Calculated properties

PET-OMat-S (machine-learned potential) gives Cl substituting for Se (site 1 of 5) in Pt4SSe5Te2 (P3m1) (1 in 15) (remark: doubtful: it includes the strain energy of another functional's geometry) an energy of substitution of 0.2 eV.
HSE06+D3(BJ) predicts that the neutral sulfur self-interstitial (S$_{\mathrm{i}}$) in ZrMo$_{3}$S$_{5}$Te$_{3}$ (P3m1, No. 156) (36-atom cell, from the pure elements) (remark: doubtful: it includes the strain energy of another functional's geometry) has a formation enthalpy of -0.5 eV.
DFT (PBEsol) predicts that a (11-20)-oriented PtCuAl$_{3}$ surface (P3m1, No. 156) (4.2 Å film) has a D(E) averaged from about 0.2 eV below to about 0.2 eV above E$_{F}$ of 0.385 states/eV per atom.
DFT (PBEsol) gives SZO (Imma, No. 74) a V/N of 14 A^3/atom. Experimentally, SrZrO3 (Pnma) has a volume of 13.79 Å³/atom (diffraction).
r2SCAN meta-GGA gives a (11-20)-oriented KZrTe$_{2}$ surface (R3m, No. 160) (6.1 Å film) a nearest-neighbor distance averaged over all atoms of 3.009 Å, a z$_{max}$ − z$_{min}$ of the slab's atomic positions of 5.255 Å and a minimum nearest-neighbour distance of 2.816 Å.
HISS+SOC predicts that an ultrathin sheet of TiSnPtSe$_{6}$ (P312, No. 149) (4 layers) has a CBM depth below vacuum of 5.1 eV.
DFT-LDA gives a neutral arsenic vacancy (VAs) in Ba$_{2}$MnZn$_{2}$As$_{2}$O$_{2}$ (I4/mmm, No. 139) (36-atom cell) (remark: doubtful) a near-E$_{F}$ spin polarization of -40.32 %.
BEEF-vdW gives TaMo$_{3}$S$_{4}$Se$_{4}$ (Pm, No. 6) (remark: doubtful: it includes the strain energy of another functional's geometry) an E$_{f}$ of -0.8 eV per atom.
MACE-MPA-0 (machine-learned potential) predicts that HfNiAuAl (P-3m1, No. 164) (remark: without LO-TO splitting) has a highest-frequency Γ mode without LO–TO splitting of 323 cm-1.
r2SCAN+D3(BJ)-ATM+SOC predicts that a (010)-oriented ordered Sc$_{0.75}$In$_{0.25}$N surface (Pmmn, No. 59) (11.3 Å film) has an E$_{vac}$ − E$_{VBM}$ of 3.9 eV.
DFT (PBEsol) gives a (11-20)-oriented K$_{5}$AuP$_{2}$ surface (R-3m, No. 166) (8.3 Å film) a surface energy per unit area of 0.4 J/m².
PET-OMat-S (machine-learned potential) gives a (001)-oriented KGaH$_{2}$ surface (Cmcm, No. 63) (4.5 Å film) a surface energy per unit area of 0.4 J/m².
HSE12+SOC gives a (010)-oriented BiSO$_{3}$F surface (P2$_{1}$/m, No. 11) (14.2 Å film) a computed direct gap E$_{g}$,dir of 3.679 eV.
HSE06 hybrid DFT gives selenium-site bismuth (BiSe) (next to 3 Ga) in a sheet of ordered Ga$_{0.5}$Al$_{0.5}$Se (12.5% Bi) a computed largest spacing between adjacent energy levels near the Fermi level of 1.286 eV and a computed E$_{LUMO}$ − E$_{HOMO}$ of 0.000 eV.
DFT (PBEsol) predicts that In substituting for Ta in Ba2LaTaO6 (C2/m) (1 in 4) (remark: doubtful: the moment doesn't fit the electron count, so bands are partly filled on this k-mesh) has a net spin magnetisation per cell of 0.677 μB and a largest atomic spin magnetic moment of 0.140 μB.
rVV10 predicts that an ultrathin sheet of SbSeCl (R-3m, No. 166) (5 layers) has a cleaving energy of 0.3 J/m².
HSE06 hybrid DFT predicts that SrTaF7 (P21/m) has a computed largest spacing between adjacent energy levels near the Fermi level of 7.808 eV and a computed E$_{LUMO}$ − E$_{HOMO}$ of 7.808 eV.
r2SCAN+rVV10 gives a (001)-oriented Na$_{2}$Li$_{2}$IrO$_{4}$ surface (C2/m, No. 12) (18.0 Å film) (remark: doubtful: it includes the strain energy of another functional's geometry) a surface energy per unit area of 0.6 J/m².
DFT (PBEsol) predicts that a neutral strontium vacancy (VSr) in SrIrZnGa (R3m, No. 160) (32-atom cell) has a D(E) averaged from about 0.4 eV below to about 0.4 eV above E$_{F}$ of 0.482 states/eV per atom.
TM gives OsGe (P2$_{1}$3, No. 198) a strong optical absorption onset E$_{onset}$ at 10 μm⁻¹ of 0.855 eV, a reflectivity at 589 nm of 51.02 %, a real refractive index (589 nm) of 4.695, an extinction coefficient at 589 nm of 2.430, a real refractive index (193 nm) of 2.870 and an extinction coefficient at 193 nm of 2.984.
HSE06+D3(BJ) gives an ultrathin sheet of Hf$_{2}$TaSe$_{6}$ (R-3, No. 148) (2 layers) a computed energy gap of 0.0 eV.
DFT (PBEsol) predicts that Co$_{4}$PtNi (Pmm2, No. 25) has a longitudinal acoustic velocity (polycrystalline average) of 5.705 km/s, a transverse elastic wave velocity in the polycrystal of 3.038 km/s and a Debye temperature Θ$_{D}$ from the average sound velocity of 450.2 K.
optPBE-vdW predicts that Sc$_{2}$TaCo$_{3}$ (P4/mmm, No. 123) has a D(E) averaged from about 0.4 eV below to about 0.4 eV above E$_{F}$ of 0.826 states/eV per atom, a near-E$_{F}$ spin polarization of 6.34 % and a largest atomic spin magnetic moment of 0.720 μB.
HSE06 hybrid DFT gives a (001)-oriented scheelite-type RbO$_{4}$I surface (9.7 Å film) a CBM depth below vacuum of 4.2 eV.
DFT-LDA gives TaMnPt$_{2}$ (I4/mmm, No. 139) a D(E) averaged from about 0.2 eV below to about 0.2 eV above E$_{F}$ of 0.625 states/eV per atom, a Fermi-surface average of v$_{F}$ of 4.280 10⁵ m/s, a near-E$_{F}$ spin polarization of -7.80 % and a largest atomic spin magnetic moment of 2.484 μB.
vdW-DF predicts that the (110) surface of SrLaAgIn (F-43m) (8.2 Å film) (remark: doubtful) has a D(E) averaged from about 0.2 eV below to about 0.2 eV above E$_{F}$ of 0.802 states/eV per atom.
AM05 predicts that a (0001)-oriented V$_{2}$Mo$_{2}$Al$_{3}$ surface (R-3m, No. 166) (12.3 Å film) has a D(E) averaged from about 0.2 eV below to about 0.2 eV above E$_{F}$ of 0.786 states/eV per atom.
r2SCAN meta-GGA predicts that HgP$_{2}$ (P4$_{3}$2$_{1}$2, No. 96) has an E$_{f}$ of 0.0 eV per atom.
r2SCAN+SOC predicts that molybdenum diarsenide (Cmc2$_{1}$, No. 36) (remark: doubtful: it includes the strain energy of another functional's geometry) has an E$_{f}$ of -0.2 eV per atom.
r2SCAN+D4 predicts that the (010) surface of Ba2HgO2Br2 (C2/m) (10.6 Å film) has a CBM depth below vacuum of 1.6 eV.
r2SCAN meta-GGA predicts that a neutral indium vacancy (VIn) (site 2 of 5) in In$_{5}$AlAs$_{4}$Sb$_{2}$ (P3m1, No. 156) (36-atom cell) has a mean radial displacement of the defect's first coordination shell (positive outward) of -0.213 Å and a displacement d$_{max}$ of the most displaced host atom of 0.396 Å.
HISS gives a neutral Tl-on-P antisite in Pt5TlP (P4/mmm) (28-atom cell) a D(E) averaged from about 0.4 eV below to about 0.4 eV above E$_{F}$ of 0.223 states/eV per atom.